Calculations on CaAg2P2 (space group I4/mmm) with DFT-LDA yield a density of electronic states g(E) within roughly 0.2 eV on either side of the Fermi level of 0.380 states/eV per atom.
Calculations on rock-salt PbTe(001) surface (9.7 Å film) with HSE06@PBE yield an E_vac − E_CBM of 3.5 eV. As measured, PbTe (Fm-3m) has an electron affinity of 4.6 eV.
With HSE06@PBE, we obtain for the (100) surface of HgMg2SeTe2 (space group Imm2) (6.7 Å film) a calculated band gap E_g of 2.3 eV.
With optB86b-vdW, we obtain for a (100) slab of lithium magnesium zirconium oxide (Li2MgZrO4) (space group I-4m2) (10.5 Å film) an ionization energy of 5.4 eV.
With PET-MAD-S 1.6 (machine-learned potential), we obtain for hexagonal MgCsCl3(11-20) surface (space group P63/mmc) (7.4 Å film) an E_surf of 0.2 J/m^2.
With PBE+D3(BJ), we obtain for an ultrathin sheet of hafnium zirconium tantalum selenide (HfZrTaSe6) (space group P312) (1 layer) a mean NN distance of 2.628 Å, a distance between the outermost atomic planes of 3.250 Å and a length of lattice vector a of 6.294 Å.
With DFT (PBE), we obtain for the (10-10) surface of Ti2InN3 (space group P-3m1) (10.6 Å film) (remark: doubtful: it includes the strain energy of another functional's geometry) an E_surf of 1.1 J/m^2.
With SevenNet-0 (machine-learned potential), we obtain for SnSi2Ge3 (space group Imm2) (remark: without LO-TO splitting) a highest phonon wavenumber at q = 0 (without LO–TO splitting) of 336 1/cm.
Calculations on a neutral Nb vacancy (next to 4 As and 2 P) in TaNb3AsP3 (space group Pmm2) (32-atom cell, from the pure elements) with DFT (PBE) (remark: doubtful: it includes the strain energy of another functional's geometry) yield a formation energy E_f of 3.3 eV.
Calculations on an ultrathin sheet of Hf2SeS3 with DFT (PBE) yield an ionization energy of 6.0 eV.
Calculations on double perovskite TiLa2MgO6 with DFT (PBE) (remark: doubtful: it includes the strain energy of another functional's geometry) yield an enthalpy of formation of -3.2 eV atom⁻¹.
Calculations on a (110) slab of Pd-Li-Bi compound Pd2LiBi (space group P4/mmm) (9.7 Å film) with PET-OMat-S (machine-learned potential) yield an E_surf of 0.4 J/m^2.
With DFT (PBE), we obtain for mercury zinc sulfide (Hg3Zn5S8) (space group P3m1) a calculated widest DOS gap near the Fermi level E_F of 0.492 eV and a calculated energy gap between occupied and unoccupied states of 0.492 eV.
With optB88-vdW, we obtain for an ultrathin sheet of BN (space group P-6m2) (3 layers) an ionization energy of 6.0 eV.
With DFT (r2SCAN), we obtain for a neutral Si vacancy (site 2 of 2) in Pd6Si2Ge (space group P3) (27-atom cell) a density of electronic states g(E) within roughly 0.4 eV on either side of the Fermi level of 0.325 states/eV per atom.
With SevenNet-0+D3(BJ) (machine-learned potential), we obtain for a (110) slab of gallium antimonide (GaSb) (12.8 Å film) an E_surf of 0.6 J/m^2.
Calculations on the (001) surface of LiAg (space group I41/amd) (7.5 Å film) with PBEsol+D3 (remark: doubtful: it includes the strain energy of another functional's geometry) yield an E_surf of 1.1 J/m^2.
Calculations on a substitutional Al impurity (Al_Sn) in beta-Sn (6.25% Al) with DFT (PBE) yield a density of electronic states g(E) within roughly 0.4 eV on either side of the Fermi level of 0.505 states/eV per atom.
Calculations on MnP-type PdSi with DFT (r2SCAN) yield a mean atomic volume of 15 A^3/atom. When PdSi (Pnma) is measured, the volume is 14.51 Å³/atom (diffraction).
With vdW-DF-C09, we obtain for a neutral C vacancy defect (Vac_C) (next to 2 Ti and 4 Zr) in zirconium titanium carbide (Zr4TiC5) (space group C2/m) (30-atom cell) (remark: doubtful) a density of electronic states g(E) within roughly 0.4 eV on either side of the Fermi level of 0.206 states/eV per atom.
With DFT (PBEsol), we obtain for a (111) slab of Co-Fe compound Co3Fe (space group Pm-3m) (8.0 Å film) a mean NN distance of 2.424 Å, a vertical distance between the film's topmost and bottommost nuclei of 6.069 Å and a minimum atomic pair distance r_min of 2.415 Å.
Calculations on delta-WN(11-20) surface (5.7 Å film) with MACE-MPA-0 (machine-learned potential) yield an E_surf of 2.1 J/m^2.
Calculations on the (11-20) surface of Ga5PAs4 (space group R3m) (4.0 Å film) with HSE06+D3(BJ) yield an ionization energy of 5.7 eV.
With DFT (PBEsol), we obtain for CsRbTiF6 (space group P3m1) a length of lattice vector a of 6.041 Å, a lattice parameter c of 4.912 Å, a calculated density of 4.068 g/cm3, a mean NN distance of 2.138 Å and a minimum atomic pair distance r_min of 1.876 Å.